DFT results

compound & symmetry & case & method & remark & result & lab value \\
\hline
tetragonal RbCsN$_3$I & P42$_1$2 & - & rMS-RPBEl & - & atomic volume 33.7 A^3/atom & - \\
rhombohedral TiBi$_2$ZnO$_6$ & R3 & - & r2SCAN+D3(BJ)-ATM & - & E$_f$ -1.99 eV per atom & - \\
rhombohedral Al$_6$GaP$_4$As$_3$ & R3m & +1% (11$\bar{2}$0) biaxial strain & DFT-r2SCAN & without LO-TO splitting & ω$_{max}$(Γ) 463 cm-1 & - \\
Ge5Si3 & Pm & - & Tersoff (force field) & without LO-TO splitting & ω$_{max}$(Γ) 445 cm-1 & - \\
tetragonal In$_3$PSb$_2$ & I$\bar{4}$m2 & lattice parameters set to In$_3$AsSb$_2$ values & DFT-r2SCAN & - & average nearest-neighbour interatomic distance 2.749 Å; ⟨d⟩ from the P site to its 4 NNs 2.662 Å & - \\
orthorhombic Al$_6$IrCo$_2$Ti$_3$ & Cmmm & - & DFT-PBEsol & doubtful: it relaxed to a cell whose proportions differ from the given one's by over 8% & longitudinal sound velocity v$_l$ (polycrystalline) 6.615 km/s; aggregate shear-wave velocity V$_S$ 3.790 km/s; Debye temperature derived from elastic moduli 521.0 K & - \\
Lu2In2S & R-3m & on the lattice of Sc2In2S & SevenNet-l3i5 (machine-learned potential) & - & lowest zone-centre optic mode frequency (negative when imaginary) 28.13 cm-1 & - \\
CdZnS2 & Pmn21 & - & DFT-HSE06 & without LO-TO splitting & ω$_{max}$(Γ) 318 cm-1 & - \\
tetragonal Ni$_2$PtHf & P4/mmm & - & SevenNet-0 (machine-learned potential) & - & E$_f$ -0.70 eV per atom & - \\
orthorhombic Pb$_3$Si$_2$C$_3$ & Fmm2 & - & DFT (LDA) & - & lowest zone-centre optic mode frequency (negative when imaginary) -164.2 cm-1 & - \\
orthorhombic Au$_2$CuTa$_4$ & Cmmm & - & DFT-HSE06 & - & Debye temperature derived from elastic moduli 321.4 K & - \\
trigonal Pt$_2$ZrS$_5$Se & P3m1 & - & LAK & - & calculated lowest direct band-gap energy E$_{dir}$ 1.362 eV & - \\
Sc2AlGaN4 & C2/m & - & BLYP & - & atomic volume 10.7 A^3/atom & - \\
hexagonal SnAuLa & P6$_3$/mmc & - & DFT (LDA) & - & atomic volume 25.1 A^3/atom & - \\
tetragonal Ru$_5$Ag$_2$ & I4/mmm & lattice parameters set to Ag$_2$Cu$_5$ values & DFT-PBEsol & - & average nearest-neighbour interatomic distance 2.547 Å; mean first-shell distance at the Ru site 2.670 Å & - \\
trigonal Al$_2$InN$_3$ & P3m1 & +0.75% (10$\bar{1}$0) biaxial strain & DFT-PBEsol & - & atomic volume 12.2 A^3/atom & - \\
AgBiO2 & C2/m & - & DFT-r2SCAN & without LO-TO splitting & ω$_{max}$(Γ) 590 cm-1 & - \\
trigonal TaHf$_2$Se$_4$Te$_2$ & P3m1 & +1% [1$\bar{1}$00] uniaxial strain & HSE06+D3(BJ) & - & DOS near E$_F$ (about ±0.2 eV) 0.304 states/eV per atom; energy relative to the unstrained structure 0.698 meV atom⁻¹; uniaxial stress (tension positive) 1.019 GPa & - \\
tetragonal SnRh$_2$Y & I4/mmm & +1.5% [110]/[001] shear strain & DFT-r2SCAN & without LO-TO splitting & ω$_{max}$(Γ) 211 cm-1 & - \\
Al2Sn4O11 & P-1 & - & rVV10 & - & effective mass of electrons 0.26 m_e & - \\
monoclinic MoBa$_3$O$_6$ & C2/m & - & DFT-r2SCAN & - & effective mass of electrons 0.88 m_e & - \\
BiSBr & P21/m & -1.6% biaxial strain in the (100) plane & SCAN+rVV10 & - & atomic volume 30.1 A^3/atom & unstrained BiSBr (Pnma): volume 26.00 Å³/atom (diffraction) \\
cubic Mo$_6$SiAs & Pm$\bar{3}$ & - & HSEsol & - & calculated electronic band gap 0.00 eV & - \\
orthorhombic AgFr$_4$Br$_3$ & Cmmm & - & MS0 & doubtful & hole effective mass (harmonic mean over directions) 1.750 m_e & - \\
post-perovskite MgSiO$_3$ & - & +2% [010] uniaxial strain & DFT-HSE06 & - & calculated electronic band gap 6.84 eV & unstrained MgSiO3 (enstatite, Pbca): band gap 8.8 eV (300 K, normal-incidence specular reflectance) \\
L10 PtV & - & +2% biaxial strain in (001), no Poisson relaxation & DFT-r2SCAN & - & DOS near E$_F$ (about ±0.2 eV) 0.712 states/eV per atom; average band velocity magnitude at E$_F$ 4.332 10⁵ m/s; energy relative to the unstrained structure 21.56 meV atom⁻¹; average in-plane stress (tensile positive) 11.51 GPa & - \\
Rb2FeBr4 & I4/mmm & - & DFT-PBEsol & not the ground state & DOS near E$_F$ (about ±0.2 eV) 0.785 states/eV per atom; spin polarisation in the vicinity of the Fermi level -99.30 %; elastic stiffness constant C$_{11}$ 32.98 GPa; elastic stiffness constant C$_{12}$ 11.43 GPa; elastic stiffness constant C$_{13}$ 13.60 GPa; elastic stiffness constant C$_{33}$ 35.76 GPa & - \\
monoclinic NiPtTe$_4$ & C2/m & - & revTPSS & - & DOS near E$_F$ (about ±0.2 eV) 0.497 states/eV per atom & - \\
tetragonal KCsTeBr$_4$I$_2$ & I$\bar{4}$m2 & - & LAK & - & atomic volume 39.6 A^3/atom & - \\
Ti2TaMo2 & R-3m & - & MACE-MPA-0 (machine-learned potential) & - & bulk elastic modulus 190 GPa & - \\
cubic Cu$_4$NiTa & F$\bar{4}$3m & - & HISS & - & lowest zone-centre optic mode frequency (negative when imaginary) 80.00 cm-1 & - \\
Ta3Co2Cu & P-3m1 & - & EAM (force field) & - & lowest zone-centre optic mode frequency (negative when imaginary) 53.42 cm-1 & - \\